First-principles data

At the r2SCAN+U level, FFr in Pm-3m, cubic shows a calculated density of 7.59 g cm⁻³.
At the r2SCAN+U level, chrysoberyl-type BeCr2O4 shows a shear modulus of elasticity of 127.4 GPa and an elastic modulus of 321 GPa.
At the DFT (PBE) level, AuLaZn in Pnma, orthorhombic shows an average volume per atom of 23.2 Å³ per atom.
According to r2SCAN meta-GGA, Ba3OsN3 in P63/m has a magnetization M of 0.00 Bohr magnetons per atom.
At the r2SCAN+U level, CrNbO6Tc in P42nm, tetragonal shows an average volume per atom of 11.0 Å³ per atom.
At the HSE06 hybrid DFT level, ClLiO4 in I-4, tetragonal shows a calculated electronic band gap of 8.30 eV.
According to r2SCAN+U, CrF3Tl in I4/mcm, tetragonal has a calculated density of 6.77 g cm⁻³ and an E_compound − E_competing phases of 32 meV per atom.
At the r2SCAN+rVV10 level, Bi2SSe in P3m1, trigonal shows an average volume per atom of 28.8 Å³ per atom.
At the r2SCAN meta-GGA level, Au5K4Sn in Cm, monoclinic (treated as non-magnetic) shows a calculated electronic band gap of 0.00 eV.
At the diffusion Monte Carlo on cohesion (with LDA's fixed nodes, against r2SCAN) level, AsBeLi in P4/nmm, tetragonal shows a DMC correction to E_coh of -0.16 eV atom⁻¹.
According to r2SCAN+U, CoO11P4 in P21/c, monoclinic has an average volume per atom of 13.1 Å³ per atom. Measurements on CoO11P4 (P21/c) find a volume of 12.88 Å³/atom (diffraction).
At the r2SCAN meta-GGA level, Ag2F6InLi in Fm-3m, cubic shows a shear modulus of elasticity of 16.5 GPa and an elastic modulus of 46 GPa.
According to r2SCAN+rVV10, PbSe in P63/mmc, hexagonal has a formation enthalpy of -0.51 eV atom⁻¹. In experiments on PbSe (Fm-3m), the formation enthalpy is -102.9 kJ/mol (298 K).
At the PET-OMat level, YMnPt in P-62m (temperature: 1200) shows an average linear CTE (300–1200 K, MD with a universal MLIP) of 13.4 10⁻⁶/K and a difference between the highest and lowest axial thermal expansion coefficients over 300–1200 K from molecular dynamics with a universal machine-learning potential of 25.5 10⁻⁶/K.
According to r2SCAN meta-GGA, CuC4N3 in Ima2 has a calculated density of 2.24 g cm⁻³, an E_compound − E_competing phases of 432 meV per atom and a cohesive energy of the solid of 5.66 eV atom⁻¹.
At the r2SCAN meta-GGA level, CaO6SrTc2 in Pmc21, orthorhombic shows a maximum local moment m_max of 1.50 Bohr magnetons, a magnetic polarization J of 0.00 T and an energy by which FM order is favored over the best competing order of -283 meV per magnetic atom.